Pd<sub>2</sub>CaAs<sub>2</sub>, (100) film, around 9 Å in thickness, indices relative to the ordered structure's axes, outermost As exchanged for P by PBE (remark: doubtful) -> density of states within about 0.2 eV of the Fermi level 0.480 states/eV per atom
MgCuAl2 [Cmcm], (010) surface, 4.6 Å film by PBE+D4 (remark: doubtful: it includes the strain energy of another functional's geometry) -> surface energy 1.26 J/m²
GaCu<sub>2</sub>Ba [R-3m, no. 166], Ge replacing Ga, 25% Ge substitution by PBE -> lattice constant a 4.325 Å, lattice constant c 17.02 Å, mean distance from the doped site to its 6 nearest neighbours 2.519 Å, change in volume per atom -0.659 %
AlScN<sub>2</sub> [I4<sub>1</sub>/amd, no. 141], (101)-oriented surface, d<sub>slab</sub> = 7.7 Å by RPBE (remark: doubtful: it includes the strain energy of another functional's geometry) -> surface energy 1.27 J/m²
ZnCdO<sub>2</sub> [R3m, no. 160], (11-20)-oriented surface, d<sub>slab</sub> = 5.0 Å by PBE+D3(BJ) -> surface energy 1.14 J/m²
SrS (strontium sulfide), (110) film, ~8 Å thick, outermost Sr replaced by Sn by PBEsol -> mean distance to the nearest neighbour 2.766 Å, height between the outermost atoms 5.952 Å, distance from a replaced site to the nearest atom of the rest of the film 2.752 Å
Al<sub>2</sub>Ga<sub>5</sub>PAs<sub>6</sub> [R3m, no. 160], neutral As-site vacancy (site 1 of 6), 42-atom cell, chemical potentials of the pure elements by PBE -> formation energy 3.10 eV
GaInAsSb [Pmm2, no. 25], neutral native As interstitial, 32-site supercell by PBEsol -> calculated gap between filled and empty levels 0.000 eV
half-Heusler LuPtBi [F-43m], (110) surface, 4.6 Å film by PBE -> work function 3.48 eV
GaAs [R-3m], (0001) surface, 13.3 Å film by rSCAN -> work function 4.20 eV [expt.: GaAs (zincblende, F-43m): work function = 4.71 eV]
pyrite-type palladium diarsenide, (001)-oriented surface, d<sub>slab</sub> = 11.9 Å by r2SCAN -> work function 5.02 eV
rutile GeO2 [P42/mnm] by PBE -> calculated widest gap near the Fermi level 1.136 eV, calculated gap between filled and empty levels 1.136 eV [expt.: optical gap = 5.35 eV (rutile, direct-allowed transition)]
CoRuSi<sub>2</sub> [P2<sub>1</sub>, no. 4], (100)-oriented surface, d<sub>slab</sub> = 13.7 Å by MACE-MPA-0 (machine-learned potential) -> surface energy 2.37 J/m²
Cd<sub>8</sub>Au<sub>5</sub> [I-43m, no. 217], neutral antisite Cd on the Au sublattice (13-fold site), 26-site supercell by r²SCAN+D3(BJ) (remark: doubtful) -> density of states within about 0.4 eV of the Fermi level 0.169 states/eV per atom
NbTa<sub>2</sub>TiC<sub>4</sub> [R3m, no. 160] by PET-OMAD-S (machine-learned potential) -> formation energy -0.77 eV per atom
nickeline (NiAs) [P63/mmc], (11-20) surface, 3.6 Å film by PET-OMat-S (machine-learned potential) -> surface energy 0.58 J/m²
SiO2 [Pna21], (010) surface, 14.1 Å film by PBE -> ionization potential 8.01 eV [expt.: SiO2 (amorphous): ionisation energy = 9.4 eV]
Sb<sub>2</sub>OTe<sub>2</sub> [C2/m, no. 12], sheet, 1-layer slab by PBE+D3(BJ) -> hole mass (harmonic mean over directions) 0.481 m_e
Pt2GeSi [Pmn21] by PET-OMAD-S (machine-learned potential) -> lowest optical phonon at the zone centre (negative if imaginary) 30.58 cm⁻¹
Al<sub>3</sub>Co<sub>6</sub>TaNiTi [Pmm2, no. 25] by LDA (remark: doubtful: it includes the strain energy of another functional's geometry) -> energy of mixing from Ti2TaCo6Al3 and Ni2TaCo6Al3 in the Pmm2 structure -8.295 meV/atom
CuPt-ordered InGaAs2 [R3m] by LDA -> formation energy -0.24 eV per atom
tetragonal zirconium oxysulfide, neutral O-site vacancy, 24-atom cell, chemical potentials of the pure elements by PBE -> formation energy 4.33 eV
WMo4 [Fmmm], (010) surface, 8.9 Å film by PBEsol -> work function 4.75 eV
Sn<sub>2</sub>TiO<sub>6</sub> [C222, no. 21] by PBEsol -> mean distance from Sn to its 4 nearest neighbours 1.938 Å
Co<sub>3</sub>Mn<sub>3</sub>AsSbP [P-6, no. 174] by LDA -> net magnetic moment 1.03 μB per atom
ZrI<sub>2</sub> (zirconium diiodide) [Pmn2<sub>1</sub>, no. 31], sheet, 2L by rev-vdW-DF2 (remark: doubtful: the result may have an error that comes from the set-up or the analysis) -> ionization potential 4.23 eV
InY<sub>2</sub> [P6<sub>3</sub>/mmc, no. 194], (11-20)-oriented surface, d<sub>slab</sub> = 8.0 Å by PBE (remark: doubtful: it includes the strain energy of another functional's geometry) -> surface energy 0.93 J/m²
AlN (aluminum nitride), (10-10) film, ≈8-Å-thick layer by PBE -> electron affinity 3.05 eV
Pd<sub>2</sub>LaSb<sub>2</sub> [P4/nmm, no. 129], Pb replacing Sb (5-fold site), 25% Pb substitution by r2SCAN -> density of states within about 0.4 eV of the Fermi level 0.416 states/eV per atom
Ge<sub>3</sub>Si [P6<sub>3</sub>mc, no. 186], (10-10)-oriented surface, H-terminated 6.9 Å slab by PBEsol -> ionization potential 4.55 eV
SnO<sub>2</sub> (tin dioxide) [P3<sub>1</sub>21, no. 152], (0001)-oriented surface, d<sub>slab</sub> = 8.3 Å by HSE06@PBE -> ionization potential 8.73 eV [expt.: SnO2 (P42/mnm): ionisation energy = 7.9 eV (valence band maximum relative to vacuum)]
P-gold(I) bromide by rSCAN (remark: doubtful: it includes the strain energy of another functional's geometry) -> formation energy -0.24 eV per atom [expt.: formation enthalpy = -14 kJ/mol (powder, 298.15 K, evaluated thermochemical table)]